First-principles data

According to DFT-PBEsol, trigonal AlIn2P2As [No. 156] (biaxial ε∥ = -3%, (0001) plane) has a volume of 23.5 Å³ per atom.

At the DFT-HSE06 level, Co2Sn2Si [P-3m1] (remark: without LO-TO splitting) shows a highest-frequency Γ mode without LO–TO splitting of 370 cm^-1.

According to DFT-PBEsol, cubic AlAgIrZr [No. 216] has a B0 of 174 GPa.

At the HSE03 level, tetragonal ordered Zr0.5Ti0.5AgSi2 [No. 99] shows a DOS within ~0.2 eV of EF of 0.370 states/eV per atom.

According to PET-OMat-S (machine-learned potential), rhombohedral InSc6N7 [No. 148] has a volume of 11.7 Å³ per atom.

According to MGGAC, rhombohedral PbCaF6 [No. 148] has a me* of 0.68 m_e.

At the HISS level, tetragonal GaZnTaGe [No. 119] (remark: without LO-TO splitting) shows a highest-frequency Γ mode without LO–TO splitting of 235 cm^-1.

According to DFT-r2SCAN, LaAuGa6 [P4/mmm] has a volume of 19.7 Å³ per atom.

At the RPA@r2SCAN level, Ga4P3N [Pm-3m] (remark: doubtful: the cell and its end members may not have kept one structure) shows an E_mix (ref. GaN and GaP, both Fm-3m) of 268.0 meV/atom.

According to DFT-PBEsol, tetragonal PtLaSi3 [No. 107] has an E_f of -0.92 eV atom⁻¹.

At the DFT-PBEsol level, zinc blende ZnS [No. 216] (biaxial ε∥ = +0.8%, (110) plane) (remark: without LO-TO splitting) shows a highest-frequency Γ mode without LO–TO splitting of 275 cm^-1. Experiment gives unstrained ZnS (F-43m) a highest zone-centre phonon of 277 cm⁻¹ (Raman scattering at room temperature).

According to DFT-r2SCAN, trigonal Ni2BaAs2 [No. 164] has a volume of 20.6 Å³ per atom.